First-principles data

1. Y<sub>2</sub>Mo<sub>3</sub>O<sub>12</sub> (yttrium molybdenum oxide) (space group P2<sub>1</sub>/c, #14), temperature: 300: Boltzmann equation in PET-MAD, on a structure that the potential relaxed and DFT didn't isotropic average of the lattice thermal conductivity κ<sub>l</sub> at 300 K from MLP-based BTE calculations 1.76 W/(m K), lattice thermal conductivity (LTC) along the highest-LTC direction, MLFF-based BTE, 300 K 2.13 W/(m K), phonon thermal conductivity κ<sub>ph</sub> in the direction where it is lowest, from the Boltzmann equation with an ML potential at 300 K 1.39 W/(m K), lattice thermal conductivity anisotropy ratio κ<sub>max</sub>/κ<sub>min</sub> at 300 K (BTE, machine-learned potential) 1.53, mean lattice contribution to the thermal conductivity at 300 K with all elements monoisotopic (Boltzmann equation, machine-learnt potential) 1.77 W/(m K), average phonon broadening relative to mode frequency at 300 K from the BTE with a machine-learning force field 2.50 %
2. Os<sub>8</sub>Al<sub>4</sub>Ge<sub>3</sub>Si<sub>6</sub> (space group C2/c, #15), temperature: 300: Boltzmann equation in PET-MAD, on a structure that the potential relaxed and DFT didn't isotropic average of the lattice thermal conductivity κ<sub>l</sub> at 300 K from MLP-based BTE calculations 2.22 W/(m K), lattice thermal conductivity (LTC) along the highest-LTC direction, MLFF-based BTE, 300 K 2.48 W/(m K), phonon thermal conductivity κ<sub>ph</sub> in the direction where it is lowest, from the Boltzmann equation with an ML potential at 300 K 1.99 W/(m K), lattice thermal conductivity anisotropy ratio κ<sub>max</sub>/κ<sub>min</sub> at 300 K (BTE, machine-learned potential) 1.25, mean lattice contribution to the thermal conductivity at 300 K with all elements monoisotopic (Boltzmann equation, machine-learnt potential) 2.23 W/(m K), average phonon broadening relative to mode frequency at 300 K from the BTE with a machine-learning force field 2.27 %
3. CaMg<sub>5</sub>Pb<sub>3</sub> intermetallic (space group Imm2, #44), temperature: 300: Boltzmann equation in PET-MAD, on a structure that the potential relaxed and DFT didn't isotropic average of the lattice thermal conductivity κ<sub>l</sub> at 300 K from MLP-based BTE calculations 2.48 W/(m K), lattice thermal conductivity (LTC) along the highest-LTC direction, MLFF-based BTE, 300 K 3.03 W/(m K), phonon thermal conductivity κ<sub>ph</sub> in the direction where it is lowest, from the Boltzmann equation with an ML potential at 300 K 2.01 W/(m K), lattice thermal conductivity anisotropy ratio κ<sub>max</sub>/κ<sub>min</sub> at 300 K (BTE, machine-learned potential) 1.51, mean lattice contribution to the thermal conductivity at 300 K with all elements monoisotopic (Boltzmann equation, machine-learnt potential) 2.51 W/(m K), average phonon broadening relative to mode frequency at 300 K from the BTE with a machine-learning force field 1.97 %
4. Mg<sub>2</sub>WMo<sub>2</sub>O<sub>8</sub> (magnesium tungsten molybdenum oxide) (space group Cmc2<sub>1</sub>, #36), temperature: 300: Boltzmann equation in PET-MAD, on a structure that the potential relaxed and DFT didn't isotropic average of the lattice thermal conductivity κ<sub>l</sub> at 300 K from MLP-based BTE calculations 14.82 W/(m K), lattice thermal conductivity (LTC) along the highest-LTC direction, MLFF-based BTE, 300 K 18.52 W/(m K), phonon thermal conductivity κ<sub>ph</sub> in the direction where it is lowest, from the Boltzmann equation with an ML potential at 300 K 8.58 W/(m K), lattice thermal conductivity anisotropy ratio κ<sub>max</sub>/κ<sub>min</sub> at 300 K (BTE, machine-learned potential) 2.16, mean lattice contribution to the thermal conductivity at 300 K with all elements monoisotopic (Boltzmann equation, machine-learnt potential) 15.17 W/(m K), average phonon broadening relative to mode frequency at 300 K from the BTE with a machine-learning force field 0.87 %
5. Zn<sub>3</sub>Be<sub>2</sub>GeP<sub>2</sub>Se<sub>4</sub> (space group P-4m2, #115), temperature: 300: Boltzmann equation in PET-MAD, on a structure that the potential relaxed and DFT didn't isotropic average of the lattice thermal conductivity κ<sub>l</sub> at 300 K from MLP-based BTE calculations 23.71 W/(m K), lattice thermal conductivity (LTC) along the highest-LTC direction, MLFF-based BTE, 300 K 28.22 W/(m K), phonon thermal conductivity κ<sub>ph</sub> in the direction where it is lowest, from the Boltzmann equation with an ML potential at 300 K 14.69 W/(m K), lattice thermal conductivity anisotropy ratio κ<sub>max</sub>/κ<sub>min</sub> at 300 K (BTE, machine-learned potential) 1.92, mean lattice contribution to the thermal conductivity at 300 K with all elements monoisotopic (Boltzmann equation, machine-learnt potential) 26.14 W/(m K), average phonon broadening relative to mode frequency at 300 K from the BTE with a machine-learning force field 0.64 %
6. MgW<sub>2</sub>O<sub>6</sub> (magnesium tungsten oxide) (space group P4<sub>2</sub>/mnm, #136), temperature: 300: Boltzmann equation in PET-MAD, on a structure that the potential relaxed and DFT didn't isotropic average of the lattice thermal conductivity κ<sub>l</sub> at 300 K from MLP-based BTE calculations 9.96 W/(m K), lattice thermal conductivity (LTC) along the highest-LTC direction, MLFF-based BTE, 300 K 10.51 W/(m K), phonon thermal conductivity κ<sub>ph</sub> in the direction where it is lowest, from the Boltzmann equation with an ML potential at 300 K 8.85 W/(m K), lattice thermal conductivity anisotropy ratio κ<sub>max</sub>/κ<sub>min</sub> at 300 K (BTE, machine-learned potential) 1.19, mean lattice contribution to the thermal conductivity at 300 K with all elements monoisotopic (Boltzmann equation, machine-learnt potential) 10.01 W/(m K), average phonon broadening relative to mode frequency at 300 K from the BTE with a machine-learning force field 2.20 %
7. CeHf7O16 (space group P1), temperature: 300: Boltzmann equation in PET-OMat, on a structure that the potential relaxed and DFT didn't isotropic average of the lattice thermal conductivity κ<sub>l</sub> at 300 K from MLP-based BTE calculations 4.99 W/(m K), lattice thermal conductivity (LTC) along the highest-LTC direction, MLFF-based BTE, 300 K 5.36 W/(m K), phonon thermal conductivity κ<sub>ph</sub> in the direction where it is lowest, from the Boltzmann equation with an ML potential at 300 K 4.51 W/(m K), lattice thermal conductivity anisotropy ratio κ<sub>max</sub>/κ<sub>min</sub> at 300 K (BTE, machine-learned potential) 1.19, mean lattice contribution to the thermal conductivity at 300 K with all elements monoisotopic (Boltzmann equation, machine-learnt potential) 5.00 W/(m K), average phonon broadening relative to mode frequency at 300 K from the BTE with a machine-learning force field 2.17 %
8. Bi4CuRh4SnIr3Te3Se8 (space group R3), temperature: 300: Boltzmann equation in PET-MAD, on a structure that the potential relaxed and DFT didn't isotropic average of the lattice thermal conductivity κ<sub>l</sub> at 300 K from MLP-based BTE calculations 2.32 W/(m K), lattice thermal conductivity (LTC) along the highest-LTC direction, MLFF-based BTE, 300 K 2.72 W/(m K), phonon thermal conductivity κ<sub>ph</sub> in the direction where it is lowest, from the Boltzmann equation with an ML potential at 300 K 2.12 W/(m K), lattice thermal conductivity anisotropy ratio κ<sub>max</sub>/κ<sub>min</sub> at 300 K (BTE, machine-learned potential) 1.28, mean lattice contribution to the thermal conductivity at 300 K with all elements monoisotopic (Boltzmann equation, machine-learnt potential) 2.33 W/(m K), average phonon broadening relative to mode frequency at 300 K from the BTE with a machine-learning force field 1.60 %
9. NaLiAg<sub>6</sub>Ni<sub>2</sub>Pd<sub>2</sub>O<sub>12</sub> (space group R3, #146), temperature: 300: Boltzmann equation in PET-MAD, on a structure that the potential relaxed and DFT didn't isotropic average of the lattice thermal conductivity κ<sub>l</sub> at 300 K from MLP-based BTE calculations 8.53 W/(m K), lattice thermal conductivity (LTC) along the highest-LTC direction, MLFF-based BTE, 300 K 9.86 W/(m K), phonon thermal conductivity κ<sub>ph</sub> in the direction where it is lowest, from the Boltzmann equation with an ML potential at 300 K 7.86 W/(m K), lattice thermal conductivity anisotropy ratio κ<sub>max</sub>/κ<sub>min</sub> at 300 K (BTE, machine-learned potential) 1.25, mean lattice contribution to the thermal conductivity at 300 K with all elements monoisotopic (Boltzmann equation, machine-learnt potential) 8.74 W/(m K), average phonon broadening relative to mode frequency at 300 K from the BTE with a machine-learning force field 1.21 %
10. Mg<sub>2</sub>SiO<sub>4</sub> (space group Fd-3m, #227), temperature: 300: Boltzmann equation in PET-MAD, on a structure that the potential relaxed and DFT didn't isotropic average of the lattice thermal conductivity κ<sub>l</sub> at 300 K from MLP-based BTE calculations 30.17 W/(m K), lattice thermal conductivity (LTC) along the highest-LTC direction, MLFF-based BTE, 300 K 30.17 W/(m K), phonon thermal conductivity κ<sub>ph</sub> in the direction where it is lowest, from the Boltzmann equation with an ML potential at 300 K 30.17 W/(m K), lattice thermal conductivity anisotropy ratio κ<sub>max</sub>/κ<sub>min</sub> at 300 K (BTE, machine-learned potential) 1.00, mean lattice contribution to the thermal conductivity at 300 K with all elements monoisotopic (Boltzmann equation, machine-learnt potential) 31.05 W/(m K), average phonon broadening relative to mode frequency at 300 K from the BTE with a machine-learning force field 0.84 % [expt.: Mg2SiO4 (forsterite, Pnma): thermal conductivity = 5.13 W/(m K) (295 K)]
11. KMgF<sub>3</sub> (potassium magnesium fluoride) (space group Pm-3m, #221), temperature: 300: Boltzmann equation in PET-MAD, on a structure that the potential relaxed and DFT didn't isotropic average of the lattice thermal conductivity κ<sub>l</sub> at 300 K from MLP-based BTE calculations 7.95 W/(m K), lattice thermal conductivity (LTC) along the highest-LTC direction, MLFF-based BTE, 300 K 7.95 W/(m K), phonon thermal conductivity κ<sub>ph</sub> in the direction where it is lowest, from the Boltzmann equation with an ML potential at 300 K 7.95 W/(m K), lattice thermal conductivity anisotropy ratio κ<sub>max</sub>/κ<sub>min</sub> at 300 K (BTE, machine-learned potential) 1.00, mean lattice contribution to the thermal conductivity at 300 K with all elements monoisotopic (Boltzmann equation, machine-learnt potential) 8.02 W/(m K), average phonon broadening relative to mode frequency at 300 K from the BTE with a machine-learning force field 2.00 % [expt.: thermal conductivity = 10 W/(m K) (295 K)]
12. Mg2ZnVO4 (space group P4/mmm), temperature: 300: Boltzmann equation in PET-OMat, on a structure that the potential relaxed and DFT didn't isotropic average of the lattice thermal conductivity κ<sub>l</sub> at 300 K from MLP-based BTE calculations 11.94 W/(m K), lattice thermal conductivity (LTC) along the highest-LTC direction, MLFF-based BTE, 300 K 12.03 W/(m K), phonon thermal conductivity κ<sub>ph</sub> in the direction where it is lowest, from the Boltzmann equation with an ML potential at 300 K 11.77 W/(m K), lattice thermal conductivity anisotropy ratio κ<sub>max</sub>/κ<sub>min</sub> at 300 K (BTE, machine-learned potential) 1.02, mean lattice contribution to the thermal conductivity at 300 K with all elements monoisotopic (Boltzmann equation, machine-learnt potential) 12.14 W/(m K), average phonon broadening relative to mode frequency at 300 K from the BTE with a machine-learning force field 2.62 %
13. YOF (space group P4/n, #85), temperature: 300: Boltzmann equation in PET-MAD, on a structure that the potential relaxed and DFT didn't isotropic average of the lattice thermal conductivity κ<sub>l</sub> at 300 K from MLP-based BTE calculations 4.36 W/(m K), lattice thermal conductivity (LTC) along the highest-LTC direction, MLFF-based BTE, 300 K 5.33 W/(m K), phonon thermal conductivity κ<sub>ph</sub> in the direction where it is lowest, from the Boltzmann equation with an ML potential at 300 K 3.87 W/(m K), lattice thermal conductivity anisotropy ratio κ<sub>max</sub>/κ<sub>min</sub> at 300 K (BTE, machine-learned potential) 1.38, mean lattice contribution to the thermal conductivity at 300 K with all elements monoisotopic (Boltzmann equation, machine-learnt potential) 4.36 W/(m K), average phonon broadening relative to mode frequency at 300 K from the BTE with a machine-learning force field 2.24 %
14. PtGeIr<sub>2</sub>S<sub>4</sub> (space group Cc, #9), temperature: 300: Boltzmann equation in PET-MAD, on a structure that the potential relaxed and DFT didn't isotropic average of the lattice thermal conductivity κ<sub>l</sub> at 300 K from MLP-based BTE calculations 12.29 W/(m K), lattice thermal conductivity (LTC) along the highest-LTC direction, MLFF-based BTE, 300 K 13.90 W/(m K), phonon thermal conductivity κ<sub>ph</sub> in the direction where it is lowest, from the Boltzmann equation with an ML potential at 300 K 9.40 W/(m K), lattice thermal conductivity anisotropy ratio κ<sub>max</sub>/κ<sub>min</sub> at 300 K (BTE, machine-learned potential) 1.48, mean lattice contribution to the thermal conductivity at 300 K with all elements monoisotopic (Boltzmann equation, machine-learnt potential) 12.44 W/(m K), average phonon broadening relative to mode frequency at 300 K from the BTE with a machine-learning force field 0.60 %
15. LiGaSn<sub>2</sub>N<sub>4</sub> (lithium gallium tin nitride) (space group I-42m, #121), temperature: 300: Boltzmann equation in PET-MAD, on a structure that the potential relaxed and DFT didn't isotropic average of the lattice thermal conductivity κ<sub>l</sub> at 300 K from MLP-based BTE calculations 45.81 W/(m K), lattice thermal conductivity (LTC) along the highest-LTC direction, MLFF-based BTE, 300 K 49.00 W/(m K), phonon thermal conductivity κ<sub>ph</sub> in the direction where it is lowest, from the Boltzmann equation with an ML potential at 300 K 39.45 W/(m K), lattice thermal conductivity anisotropy ratio κ<sub>max</sub>/κ<sub>min</sub> at 300 K (BTE, machine-learned potential) 1.24, mean lattice contribution to the thermal conductivity at 300 K with all elements monoisotopic (Boltzmann equation, machine-learnt potential) 53.06 W/(m K), wave-like tunneling fraction of κ<sub>L</sub> at 300 K from the Boltzmann transport equation with a machine learning potential 0.27 %
16. KNaHF (space group R3m, #160), temperature: 300: Boltzmann equation in PET-MAD, on a structure that the potential relaxed and DFT didn't isotropic average of the lattice thermal conductivity κ<sub>l</sub> at 300 K from MLP-based BTE calculations 1.97 W/(m K), lattice thermal conductivity (LTC) along the highest-LTC direction, MLFF-based BTE, 300 K 2.08 W/(m K), phonon thermal conductivity κ<sub>ph</sub> in the direction where it is lowest, from the Boltzmann equation with an ML potential at 300 K 1.91 W/(m K), lattice thermal conductivity anisotropy ratio κ<sub>max</sub>/κ<sub>min</sub> at 300 K (BTE, machine-learned potential) 1.09, mean lattice contribution to the thermal conductivity at 300 K with all elements monoisotopic (Boltzmann equation, machine-learnt potential) 1.97 W/(m K), average phonon broadening relative to mode frequency at 300 K from the BTE with a machine-learning force field 7.50 %
17. GaAl<sub>4</sub>P<sub>5</sub> (gallium aluminum phosphide) (space group Cm, #8), temperature: 300, grain: 20: Boltzmann equation in PET-MAD, on a structure that the potential relaxed and DFT didn't isotropic average of the lattice thermal conductivity κ<sub>l</sub> at 300 K from MLP-based BTE calculations 41.71 W/(m K), lattice thermal conductivity (LTC) along the highest-LTC direction, MLFF-based BTE, 300 K 52.30 W/(m K), phonon thermal conductivity κ<sub>ph</sub> in the direction where it is lowest, from the Boltzmann equation with an ML potential at 300 K 34.51 W/(m K), lattice thermal conductivity anisotropy ratio κ<sub>max</sub>/κ<sub>min</sub> at 300 K (BTE, machine-learned potential) 1.52, mean lattice contribution to the thermal conductivity at 300 K with all elements monoisotopic (Boltzmann equation, machine-learnt potential) 42.38 W/(m K), average phonon broadening relative to mode frequency at 300 K from the BTE with a machine-learning force field 0.35 %
18. In<sub>2</sub>GeS (space group Pna2<sub>1</sub>, #33), temperature: 300: Boltzmann equation in PET-MAD, on a structure that the potential relaxed and DFT didn't isotropic average of the lattice thermal conductivity κ<sub>l</sub> at 300 K from MLP-based BTE calculations 5.04 W/(m K), lattice thermal conductivity (LTC) along the highest-LTC direction, MLFF-based BTE, 300 K 5.43 W/(m K), phonon thermal conductivity κ<sub>ph</sub> in the direction where it is lowest, from the Boltzmann equation with an ML potential at 300 K 4.55 W/(m K), lattice thermal conductivity anisotropy ratio κ<sub>max</sub>/κ<sub>min</sub> at 300 K (BTE, machine-learned potential) 1.19, mean lattice contribution to the thermal conductivity at 300 K with all elements monoisotopic (Boltzmann equation, machine-learnt potential) 5.08 W/(m K), average phonon broadening relative to mode frequency at 300 K from the BTE with a machine-learning force field 1.24 %
19. CaHf<sub>5</sub>TiTaCo<sub>7</sub>Sb<sub>7</sub>As (space group R3m, #160), temperature: 300: Boltzmann equation in PET-MAD, on a structure that the potential relaxed and DFT didn't isotropic average of the lattice thermal conductivity κ<sub>l</sub> at 300 K from MLP-based BTE calculations 5.90 W/(m K), lattice thermal conductivity (LTC) along the highest-LTC direction, MLFF-based BTE, 300 K 7.78 W/(m K), phonon thermal conductivity κ<sub>ph</sub> in the direction where it is lowest, from the Boltzmann equation with an ML potential at 300 K 2.12 W/(m K), lattice thermal conductivity anisotropy ratio κ<sub>max</sub>/κ<sub>min</sub> at 300 K (BTE, machine-learned potential) 3.67, mean lattice contribution to the thermal conductivity at 300 K with all elements monoisotopic (Boltzmann equation, machine-learnt potential) 5.93 W/(m K), average phonon broadening relative to mode frequency at 300 K from the BTE with a machine-learning force field 0.75 %
20. Mg2BeS3 (space group Imm2), temperature: 300: Boltzmann equation in PET-MAD, on a structure that the potential relaxed and DFT didn't isotropic average of the lattice thermal conductivity κ<sub>l</sub> at 300 K from MLP-based BTE calculations 24.79 W/(m K), lattice thermal conductivity (LTC) along the highest-LTC direction, MLFF-based BTE, 300 K 24.90 W/(m K), phonon thermal conductivity κ<sub>ph</sub> in the direction where it is lowest, from the Boltzmann equation with an ML potential at 300 K 24.68 W/(m K), lattice thermal conductivity anisotropy ratio κ<sub>max</sub>/κ<sub>min</sub> at 300 K (BTE, machine-learned potential) 1.01, mean lattice contribution to the thermal conductivity at 300 K with all elements monoisotopic (Boltzmann equation, machine-learnt potential) 25.83 W/(m K), average phonon broadening relative to mode frequency at 300 K from the BTE with a machine-learning force field 0.70 %
21. Mg<sub>2</sub>VO<sub>3</sub> (magnesium vanadium oxide) (space group P-3m1, #164), temperature: 300: Boltzmann equation in PET-OMat, on a structure that the potential relaxed and DFT didn't isotropic average of the lattice thermal conductivity κ<sub>l</sub> at 300 K from MLP-based BTE calculations 20.80 W/(m K), lattice thermal conductivity (LTC) along the highest-LTC direction, MLFF-based BTE, 300 K 22.29 W/(m K), phonon thermal conductivity κ<sub>ph</sub> in the direction where it is lowest, from the Boltzmann equation with an ML potential at 300 K 17.80 W/(m K), lattice thermal conductivity anisotropy ratio κ<sub>max</sub>/κ<sub>min</sub> at 300 K (BTE, machine-learned potential) 1.25, mean lattice contribution to the thermal conductivity at 300 K with all elements monoisotopic (Boltzmann equation, machine-learnt potential) 21.86 W/(m K), average phonon broadening relative to mode frequency at 300 K from the BTE with a machine-learning force field 0.98 %
22. TlBiCuGaO<sub>4</sub> (space group P2<sub>1</sub>/c, #14), temperature: 300: Boltzmann equation in PET-MAD, on a structure that the potential relaxed and DFT didn't isotropic average of the lattice thermal conductivity κ<sub>l</sub> at 300 K from MLP-based BTE calculations 0.65 W/(m K), lattice thermal conductivity (LTC) along the highest-LTC direction, MLFF-based BTE, 300 K 0.94 W/(m K), phonon thermal conductivity κ<sub>ph</sub> in the direction where it is lowest, from the Boltzmann equation with an ML potential at 300 K 0.32 W/(m K), lattice thermal conductivity anisotropy ratio κ<sub>max</sub>/κ<sub>min</sub> at 300 K (BTE, machine-learned potential) 2.97, mean lattice contribution to the thermal conductivity at 300 K with all elements monoisotopic (Boltzmann equation, machine-learnt potential) 0.65 W/(m K), average phonon broadening relative to mode frequency at 300 K from the BTE with a machine-learning force field 3.56 %
23. ThAl4C4 (space group I4/m), temperature: 300: Boltzmann equation in PET-MAD, on a structure that the potential relaxed and DFT didn't isotropic average of the lattice thermal conductivity κ<sub>l</sub> at 300 K from MLP-based BTE calculations 14.93 W/(m K), lattice thermal conductivity (LTC) along the highest-LTC direction, MLFF-based BTE, 300 K 23.98 W/(m K), phonon thermal conductivity κ<sub>ph</sub> in the direction where it is lowest, from the Boltzmann equation with an ML potential at 300 K 10.40 W/(m K), lattice thermal conductivity anisotropy ratio κ<sub>max</sub>/κ<sub>min</sub> at 300 K (BTE, machine-learned potential) 2.30, mean lattice contribution to the thermal conductivity at 300 K with all elements monoisotopic (Boltzmann equation, machine-learnt potential) 14.95 W/(m K), average phonon broadening relative to mode frequency at 300 K from the BTE with a machine-learning force field 0.87 %
24. LiLaPt<sub>2</sub>O<sub>4</sub> (lithium lanthanum platinum oxide) (space group P4<sub>2</sub>/mmc, #131), temperature: 300: Boltzmann equation in PET-MAD, on a structure that the potential relaxed and DFT didn't isotropic average of the lattice thermal conductivity κ<sub>l</sub> at 300 K from MLP-based BTE calculations 10.10 W/(m K), lattice thermal conductivity (LTC) along the highest-LTC direction, MLFF-based BTE, 300 K 17.40 W/(m K), phonon thermal conductivity κ<sub>ph</sub> in the direction where it is lowest, from the Boltzmann equation with an ML potential at 300 K 6.45 W/(m K), lattice thermal conductivity anisotropy ratio κ<sub>max</sub>/κ<sub>min</sub> at 300 K (BTE, machine-learned potential) 2.70, mean lattice contribution to the thermal conductivity at 300 K with all elements monoisotopic (Boltzmann equation, machine-learnt potential) 10.41 W/(m K), average phonon broadening relative to mode frequency at 300 K from the BTE with a machine-learning force field 1.43 %
25. NaCu<sub>3</sub>Ge<sub>2</sub>O<sub>6</sub> (space group P6<sub>3</sub>/mcm, #193), temperature: 300: Boltzmann equation in PET-MAD, on a structure that the potential relaxed and DFT didn't isotropic average of the lattice thermal conductivity κ<sub>l</sub> at 300 K from MLP-based BTE calculations 12.85 W/(m K), lattice thermal conductivity (LTC) along the highest-LTC direction, MLFF-based BTE, 300 K 18.71 W/(m K), phonon thermal conductivity κ<sub>ph</sub> in the direction where it is lowest, from the Boltzmann equation with an ML potential at 300 K 9.93 W/(m K), lattice thermal conductivity anisotropy ratio κ<sub>max</sub>/κ<sub>min</sub> at 300 K (BTE, machine-learned potential) 1.88, mean lattice contribution to the thermal conductivity at 300 K with all elements monoisotopic (Boltzmann equation, machine-learnt potential) 13.61 W/(m K), average phonon broadening relative to mode frequency at 300 K from the BTE with a machine-learning force field 1.70 %
26. Tl<sub>2</sub>Ga<sub>4</sub>Te<sub>9</sub> (thallium gallium telluride) (space group P4/m, #83), temperature: 300: Boltzmann equation in PET-MAD, on a structure that the potential relaxed and DFT didn't isotropic average of the lattice thermal conductivity κ<sub>l</sub> at 300 K from MLP-based BTE calculations 0.37 W/(m K), lattice thermal conductivity (LTC) along the highest-LTC direction, MLFF-based BTE, 300 K 0.58 W/(m K), phonon thermal conductivity κ<sub>ph</sub> in the direction where it is lowest, from the Boltzmann equation with an ML potential at 300 K 0.26 W/(m K), lattice thermal conductivity anisotropy ratio κ<sub>max</sub>/κ<sub>min</sub> at 300 K (BTE, machine-learned potential) 2.21, mean lattice contribution to the thermal conductivity at 300 K with all elements monoisotopic (Boltzmann equation, machine-learnt potential) 0.37 W/(m K), average phonon broadening relative to mode frequency at 300 K from the BTE with a machine-learning force field 7.99 %
27. CuPdO2 (space group I4122), temperature: 300: Boltzmann equation in PET-OMat, on a structure that the potential relaxed and DFT didn't (remark: without scattering by spins) isotropic average of the lattice thermal conductivity κ<sub>l</sub> at 300 K from MLP-based BTE calculations 31.93 W/(m K), lattice thermal conductivity (LTC) along the highest-LTC direction, MLFF-based BTE, 300 K 34.28 W/(m K), phonon thermal conductivity κ<sub>ph</sub> in the direction where it is lowest, from the Boltzmann equation with an ML potential at 300 K 30.76 W/(m K), lattice thermal conductivity anisotropy ratio κ<sub>max</sub>/κ<sub>min</sub> at 300 K (BTE, machine-learned potential) 1.11, mean lattice contribution to the thermal conductivity at 300 K with all elements monoisotopic (Boltzmann equation, machine-learnt potential) 33.25 W/(m K), κ<sub>lat</sub> (a axis, 300 K, MLIP-BTE) 30.76 W/(m K)
28. Be2TeS (space group I-42d), temperature: 300: Boltzmann equation in PET-MAD, on a structure that the potential relaxed and DFT didn't isotropic average of the lattice thermal conductivity κ<sub>l</sub> at 300 K from MLP-based BTE calculations 31.00 W/(m K), lattice thermal conductivity (LTC) along the highest-LTC direction, MLFF-based BTE, 300 K 31.40 W/(m K), phonon thermal conductivity κ<sub>ph</sub> in the direction where it is lowest, from the Boltzmann equation with an ML potential at 300 K 30.22 W/(m K), lattice thermal conductivity anisotropy ratio κ<sub>max</sub>/κ<sub>min</sub> at 300 K (BTE, machine-learned potential) 1.04, mean lattice contribution to the thermal conductivity at 300 K with all elements monoisotopic (Boltzmann equation, machine-learnt potential) 35.41 W/(m K), average phonon broadening relative to mode frequency at 300 K from the BTE with a machine-learning force field 0.40 %
29. CuCdScO<sub>3</sub> (copper cadmium scandium oxide) (space group R3m, #160), temperature: 300: Boltzmann equation in PET-MAD, on a structure that the potential relaxed and DFT didn't isotropic average of the lattice thermal conductivity κ<sub>l</sub> at 300 K from MLP-based BTE calculations 3.99 W/(m K), lattice thermal conductivity (LTC) along the highest-LTC direction, MLFF-based BTE, 300 K 4.42 W/(m K), phonon thermal conductivity κ<sub>ph</sub> in the direction where it is lowest, from the Boltzmann equation with an ML potential at 300 K 3.77 W/(m K), lattice thermal conductivity anisotropy ratio κ<sub>max</sub>/κ<sub>min</sub> at 300 K (BTE, machine-learned potential) 1.17, mean lattice contribution to the thermal conductivity at 300 K with all elements monoisotopic (Boltzmann equation, machine-learnt potential) 4.01 W/(m K), average phonon broadening relative to mode frequency at 300 K from the BTE with a machine-learning force field 2.82 %
30. PtS (platinum sulfide) (space group P4<sub>2</sub>/mmc, #131), temperature: 300: Boltzmann equation in PET-MAD, on a structure that the potential relaxed and DFT didn't isotropic average of the lattice thermal conductivity κ<sub>l</sub> at 300 K from MLP-based BTE calculations 59.95 W/(m K), lattice thermal conductivity (LTC) along the highest-LTC direction, MLFF-based BTE, 300 K 62.73 W/(m K), phonon thermal conductivity κ<sub>ph</sub> in the direction where it is lowest, from the Boltzmann equation with an ML potential at 300 K 54.39 W/(m K), lattice thermal conductivity anisotropy ratio κ<sub>max</sub>/κ<sub>min</sub> at 300 K (BTE, machine-learned potential) 1.15, mean lattice contribution to the thermal conductivity at 300 K with all elements monoisotopic (Boltzmann equation, machine-learnt potential) 62.23 W/(m K), average phonon broadening relative to mode frequency at 300 K from the BTE with a machine-learning force field 0.30 %
31. NaAlGe<sub>2</sub>O<sub>6</sub> (space group P-31m, #162), temperature: 300: Boltzmann equation in PET-MAD, on a structure that the potential relaxed and DFT didn't isotropic average of the lattice thermal conductivity κ<sub>l</sub> at 300 K from MLP-based BTE calculations 6.84 W/(m K), lattice thermal conductivity (LTC) along the highest-LTC direction, MLFF-based BTE, 300 K 9.40 W/(m K), phonon thermal conductivity κ<sub>ph</sub> in the direction where it is lowest, from the Boltzmann equation with an ML potential at 300 K 1.73 W/(m K), lattice thermal conductivity anisotropy ratio κ<sub>max</sub>/κ<sub>min</sub> at 300 K (BTE, machine-learned potential) 5.43, mean lattice contribution to the thermal conductivity at 300 K with all elements monoisotopic (Boltzmann equation, machine-learnt potential) 6.98 W/(m K), average phonon broadening relative to mode frequency at 300 K from the BTE with a machine-learning force field 3.60 %
32. Sn11GeSe24 (space group P-3m1), temperature: 300: Boltzmann equation in PET-MAD, on a structure that the potential relaxed and DFT didn't isotropic average of the lattice thermal conductivity κ<sub>l</sub> at 300 K from MLP-based BTE calculations 2.88 W/(m K), mean lattice contribution to the thermal conductivity at 300 K with all elements monoisotopic (Boltzmann equation, machine-learnt potential) 3.00 W/(m K), average phonon broadening relative to mode frequency at 300 K from the BTE with a machine-learning force field 1.90 %, relative weight of the four-phonon channel in the scattering of phonons that carry heat, from MLIP-based Boltzmann transport at 300 K 6.0 %, phonon mean free path at which the normalized cumulative κ<sub>L</sub> reaches 0.5 (BTE with an MLFF, T = 300 K) 77.9 nm